Calculated properties

As measured, BaRuO3 (R-3m) has a volume of 13.78 Å³/atom (diffraction). When cubic perovskite BaRuO3 (Pm-3m) is calculated with PBEsol, the mean atomic volume is 12.7 Å³/atom. We ran PET-MAD-S 1.6+D3(BJ) (machine-learned potential) on ordered Hf0.8Ti0.2Se2 (C2/m, #12) and found that its mean atomic volume is 24.5 Å³/atom. When ordered Mg0.75Cd0.25O (C2/m, #12) is calculated with MACE-MPA-0 (machine-learned potential), the mean atomic volume is 10.6 Å³/atom. When InGaAl2O6 (R3) is calculated with LDA, the mean atomic volume is 10.1 Å³/atom.